D022 NbNi₃
functional: AM05
density of states within about 0.2 eV of the Fermi level: 0.420 states/eV per atom
mean Fermi velocity: 4.014 10⁵ m/s

trigonal vanadium diselenide (VSe₂) (space group P3̄m1, trigonal), ferromagnetic (101̄1) planes stacked antiferromagnetically
functional: vdW-DF-C09
remark: doubtful
net moment: 0.00 μB/atom

orthorhombic CaVO3 (space group Pnma), at 8 GPa
functional: DFT (r2SCAN)
density of states within about 0.4 eV of the Fermi level: 0.357 states/eV per atom
spin polarisation near the Fermi level: 88.12 %
largest spin moment on one atom: 1.009 μB

cubic F3 Hg1 K1 (space group Pm3̄m, cubic)
functional: DFT (LDA)
volume: 17.7 Å³/atom
lab value: F3 Hg1 K1 (Cmmm): volume = 17.15 Å³/atom (diffraction)

RuCoNi2 (space group Imm2), -0.75% uniaxial strain along [001]
functional: DFT (PBEsol)
volume: 11.2 Å³/atom

rhombohedral Ag1 Mn1 Se2 (space group R3m, rhombohedral)
functional: DFT (PBEsol)
density of states within about 0.2 eV of the Fermi level: 0.532 states/eV per atom
mean Fermi velocity: 3.330 10⁵ m/s
largest spin moment on one atom: 3.562 μB
magnetocrystalline anisotropy (positive for an easy axis): 0.049 meV/atom
magnetocrystalline anisotropy per volume (positive for an easy axis): 0.389 MJ/m³
orbital moment of the most magnetic element: 0.030 μB

monoclinic Li2 Se2 Sr1 (space group C2/c, monoclinic)
functional: DFT (r2SCAN)
hole mass (harmonic mean over directions): 0.603 m_e

Sc4PtAu2Ga (space group R-3m)
functional: TM
density of states within about 0.2 eV of the Fermi level: 0.682 states/eV per atom

TaIrCoZn (space group F-43m)
functional: BLYP
density of states within about 0.2 eV of the Fermi level: 0.500 states/eV per atom
mean Fermi velocity: 3.060 10⁵ m/s
spin polarisation near the Fermi level: 29.75 %
largest spin moment on one atom: 0.860 μB

monoclinic In2 O2 Sc1 Si1 (space group C2/c, monoclinic), pressurized to 1 GPa
functional: DFT (PBEsol)
volume: 17.3 Å³/atom

tetragonal strontium titanate (space group I4/mcm, tetragonal), under biaxial strain of -3% in the (001) plane
functional: DFT (PBEsol)
energy relative to the unstrained cell: 23.46 meV/atom
mean in-plane stress, positive in tension: -10.63 GPa

Mg2HgZnTe4 (space group Cm)
functional: DFT (LDA)
hole mass (harmonic mean over directions): 0.280 m_e

Ga (space group R-3m), -2.25% biaxial strain in the (0001) plane, other dimensions held
functional: hybrid DFT (HSE06)
calculated band gap: 0.00 eV
lab value: unstrained Ga (phase not stated): band gap = 0 eV (a metal, no gap)

Mg4PdZn2 (space group R-3m)
functional: DFT (LDA)
density of states within about 0.2 eV of the Fermi level: 0.310 states/eV per atom

Hf7Ru (space group I4/mmm)
functional: DFT (r2SCAN)
energy of formation: -0.02 eV/atom

Ge2H7NS (space group Cc)
functional: DFT (LDA)
remark: doubtful: it includes the strain energy of another functional's geometry
energy of formation: -0.23 eV/atom

tetragonal Ba1 K2 O4 Pt1 (space group I4̄m2, tetragonal), under biaxial strain of +2% in the (001) plane
functional: BEEF-vdW
volume: 18.9 Å³/atom

monoclinic perfluoropentacene (C₂₂F₁₄) (space group C2/m, monoclinic)
functional: HSE06+D3
volume: 12.7 Å³/atom
lab value: volume = 12.50 Å³/atom (diffraction)

monoclinic Nb10 Ta1 (space group C2/m, monoclinic)
functional: DFT (r2SCAN)
lattice constant a: 16.82 Å
lattice constant b: 3.296 Å
lattice constant c: 7.398 Å
density: 9.322 g/cm³
mean distance to the nearest neighbour: 2.848 Å
β of the conventional cell: 105.3 °

monoclinic CH₄N₂Se (space group P2₁/c, monoclinic)
functional: HSE06+D3
mean distance from the Se site to its first shell of neighbours: 1.786 Å

CaB2O4 (space group Cccm)
functional: DFT (PBEsol)
onset of strong absorption (10 per μm): 7.788 eV
reflectance at 589 nm: 7.820 %
refractive index at 589 nm: 1.776
extinction coefficient at 589 nm: 0.000
refractive index at 193 nm: 2.010
extinction coefficient at 193 nm: 0.058

COS (space group R3m), at 1.5 GPa
functional: HSE06+D3
calculated band gap: 5.86 eV

monoclinic Mo2 N5 W3 (space group Cm, monoclinic), under biaxial strain of +0.5% in the (001) plane
functional: PET-OMat-S (machine-learned potential)
volume: 10.3 Å³/atom

monoclinic Ag1 Al4 Ba2 Mg1 (space group C2/m, monoclinic)
functional: hybrid DFT (HSE06)
density of states within about 0.2 eV of the Fermi level: 0.490 states/eV per atom